Simulation summary

Calculations on La₂YCl₃ (space group C2/m) with r²SCAN+D3(BJ) yield a volume of 30 Å³/atom.
With r2SCAN, we obtain for Ti3VRh2Pt2 (space group Fmmm) (remark: not the ground state; doubtful) a volume of 15 Å³/atom.
With LDA, we obtain for K3ScCl6 (space group R-3) (+2.4% uniaxial strain along [0001]) a volume of 28 Å³/atom.
With r²SCAN+D3(BJ), we obtain for CuIn (space group P6₃/mmc) (-1.5% uniaxial strain along [1-100]) a volume of 18 Å³/atom.
With MS-B86bl, we obtain for Mg4GaSn (space group P4/mmm) a volume of 25 Å³/atom.
With rev-vdW-DF2, we obtain for hexagonal Pd₂Ge (-3% biaxial strain in the (0001) plane) a volume of 15 Å³/atom.
Calculations on NbPd₆Ga (space group P4/mmm) with BEEF-vdW yield a volume of 16 Å³/atom.
Calculations on Cs2Au6Se3S (space group Cm) with optPBE-vdW yield a volume of 32 Å³/atom.
With rVV10, we obtain for ordered GaTe₀.₅S₀.₅ (space group P6₃mc) (+0.8% biaxial strain in the (0001) plane) a volume of 27 Å³/atom.
Calculations on PdAlO₂ (space group R3̄m) with r2SCAN yield a volume of 10 Å³/atom.
With LDA, we obtain for WNi₂Al (space group P4/mmm) a volume of 12 Å³/atom.
With r²SCAN+rVV10, we obtain for NaLuO₂ (space group P6₃/mmc) (+1% uniaxial strain along [1-100]) a volume of 13 Å³/atom.
Calculations on SiSSe (space group C2/m) (-1.5% biaxial strain in the (001) plane) with vdW-DF3-opt1 (remark: doubtful: it relaxed to a cell whose proportions differ from the given one's by over 8%) yield a volume of 25 Å³/atom.
Calculations on wurtzite BP with r2SCAN yield a volume of 12 Å³/atom. Measurements on BP (F-43m) find a volume of 11.68 Å³/atom (diffraction).
Calculations on La₃Sb₂S (space group P3̄m1) with r²SCAN+SOC yield a volume of 32 Å³/atom.
Calculations on TaV₂SiC₄ (space group P3m1) (+1% biaxial strain in the (10-10) plane) with r2SCAN yield a volume of 12 Å³/atom.